Calculated properties

crystal & symmetry & system & theory & remark & result & experimental value \\
\hline
cubic Co$_2$Np & Fd$\bar{3}$m, No. 227 & - & DFT-PBEsol & - & DOS within ~0.2 eV of E$_F$ 1.929 states/eV per atom; spin polarisation near the Fermi level 57.41 %; largest atomic spin magnetic moment 2.506 μB & ordered moment = 0.5 μB (Laves phase, polycrystal, for Np, 5 K, field-induced ferromagnetic state above 25 kOe, neutron diffraction) \\
orthorhombic Cu$_3$AsS$_3$Se & Amm2, No. 38 & - & DFT-PBEsol & - & ΔH$_f$ -0.21 eV/atom & - \\
IrPd & I41/amd & - & SevenNet-0 (machine-learned potential) & - & arithmetic mean of the Voigt and Reuss shear moduli 51.93 GPa; Hill Young's modulus E$_H$ 144.9 GPa; elastic constant C$_{11}$ 282.3 GPa; elastic constant C$_{12}$ 192.5 GPa; elastic constant C$_{13}$ 217.7 GPa; elastic constant C$_{33}$ 247.8 GPa & - \\
monoclinic RuCoZr$_2$Si$_2$ & C2/m, No. 12 & - & DFT-HSE06 & - & Debye temperature (elastic) 536.0 K & - \\
tetragonal In$_3$NiAg$_{12}$ & P4/mmm, No. 123 & - & DFT-r2SCAN & - & theoretical density 9.978 g/cm³; ⟨d$_{NN}$⟩ 2.877 Å; a-axis lattice constant 4.177 Å; lattice parameter c 16.20 Å; average distance from the Ni site to its 12 nearest neighbors 2.829 Å & - \\
cubic MnCrHf$_2$ & Fm$\bar{3}$m, No. 225 & -1% uniaxial deformation along [111] & DFT (LDA) & - & net magnetic moment μ 0.53 μ_B/atom & - \\
monoclinic Fe$_3$MoB$_4$ & Cm, No. 8 & - & MACE-MPA-0 (machine-learned potential) & - & arithmetic mean of the Voigt and Reuss shear moduli 124.2 GPa; Hill Young's modulus E$_H$ 316.8 GPa; maximum phonon frequency at Γ (simulation cell) 807.7 cm⁻¹; energy relative to the ordered Pm structure 15.60 meV atom⁻¹; Poisson's ratio (Hill) 0.276; longitudinal wave speed c$_L$ in a polycrystal 7.352 km s⁻¹ & - \\
monoclinic Tl$_4$BaSb$_2$ & C2/m, No. 12 & - & DFT-PBEsol & - & theoretical density 8.940 g/cm³; ⟨d$_{NN}$⟩ 3.103 Å; a-axis lattice constant 10.99 Å; unit-cell parameter b 5.341 Å; lattice parameter c 9.359 Å; β (conventional cell) 125.9 degrees & - \\
μ-Ni$_6$Ta$_7$ & - & - & DFT-PBEsol & - & minimum optical phonon frequency ω$_{min}$ at the Γ point (imaginary modes negative) 71.99 cm⁻¹ & - \\
Rb2GeCl4 & C2/m & - & DFT-HSE06 & - & theoretical E$_{gap}$ 3.63 eV & - \\
Ta2Si & I4/mcm & +0.8% uniaxial strain along [100] & HISS & - & theoretical E$_{gap}$ 0.00 eV & unstrained Ta2Si (I4/mcm): band gap = 0 eV (metallic, no gap) \\
monoclinic CuLiK$_4$AsP & Cm, No. 8 & - & PET-OMAD-S (machine-learned potential) & - & K$_0$ 19 GPa & - \\
Sb2Te3 & P-3m1 & +3% uniaxial strain along [1-100] & r2SCAN+D3(BJ) & - & V/N 33.7 Å3/atom & unstrained Sb2Te3 (R-3m): volume = 31.24 Å³/atom (diffraction) \\
triclinic C$_{12}$H$_{36}$Cl$_{12}$O$_6$S$_6$Tc$_3$ & P$\bar{1}$, No. 2 & - & DFT (LDA) & - & largest atomic spin magnetic moment 2.232 μB & - \\
monoclinic C$_5$H$_4$N$_2$O$_2$ & P2$_1$/m, No. 11 & at 3 GPa & PET-OMat-S+D3(BJ) (machine-learned potential) & - & minimum optical phonon frequency ω$_{min}$ at the Γ point (imaginary modes negative) -43.18 cm⁻¹ & - \\
tetragonal CoSmSi & P4/nmm, No. 129 & at 6 GPa & PBEsol+SOC & - & DOS within ~0.2 eV of E$_F$ 2.965 states/eV per atom; largest atomic spin magnetic moment 5.395 μB; highest atom-resolved orbital moment m$_L$ in absolute value 1.648 μB & - \\
cubic C$_{12}$O$_{12}$Ru$_4$S$_4$ & I$\bar{4}$3m, No. 217 & at 4.5 GPa & r2SCAN+rVV10 & - & theoretical E$_{gap}$ 2.72 eV & - \\
monoclinic GaNa$_4$I$_5$ & C2/m, No. 12 & - & GW (G0W0 from r2SCAN) & - & theoretical E$_g$^dir 4.834 eV & - \\
Gd2S3-type yttria & - & biaxially strained by +1.6% in the (001) plane & DFT-HSE06 & - & theoretical E$_g$^dir 4.273 eV & unstrained Y2O3 (cubic, Ia-3): band gap = 5.6 eV \\
orthorhombic CN$_6$O & Pnma, No. 62 & biaxially strained by +2.25% in the (001) plane & r2SCAN+D3(BJ) & doubtful: the pseudopotential, basis or grid may have caused an error & V/N 13.2 Å3/atom & unstrained CN6O (Pnma): volume = 13.58 Å³/atom (150 K, diffraction) \\
UAl2 & Fd-3m & +0.8% uniaxial strain along [001] & DFT-PBEsol & - & theoretical density 8.736 g/cm³; ⟨d$_{NN}$⟩ 2.845 Å; shortest Al–X distance (X in the first shell) 2.689 Å; largest Al–ligand distance in the first coordination shell 2.701 Å; mean transverse strain ε$_{trans}$ -0.098 % & unstrained UAl2 (Fd-3m): density = 8.1 g/cm³ (293 K) \\
cubic HgNi$_4$Hf & F$\bar{4}$3m, No. 216 & - & DFT-PBEsol & - & Poisson's ratio (Hill) 0.311; longitudinal wave speed c$_L$ in a polycrystal 4.883 km s⁻¹; speed of sound (shear waves, polycrystal) 2.556 km s⁻¹; Debye temperature (elastic) 361.8 K & - \\
monoclinic ordered NaAl$_{0.5}$Ga$_{0.5}$Te$_2$ & Pc, No. 7 & - & DFT-PBEsol & - & electron effective mass m* 0.22 mₑ & - \\
tetragonal Al$_2$Ta$_2$Ti & P4/mbm, No. 127 & lattice parameters set to TiMo$_2$Al$_2$ values & SevenNet-l3i5 (machine-learned potential) & doubtful: it relaxed to a cell whose proportions differ from the given one's by over 8% & arithmetic mean of the Voigt and Reuss shear moduli 75.22 GPa; Hill Young's modulus E$_H$ 200.8 GPa; elastic constant C$_{11}$ 255.7 GPa; elastic constant C$_{12}$ 166.1 GPa; elastic constant C$_{13}$ 181.8 GPa; elastic constant C$_{33}$ 250.8 GPa & - \\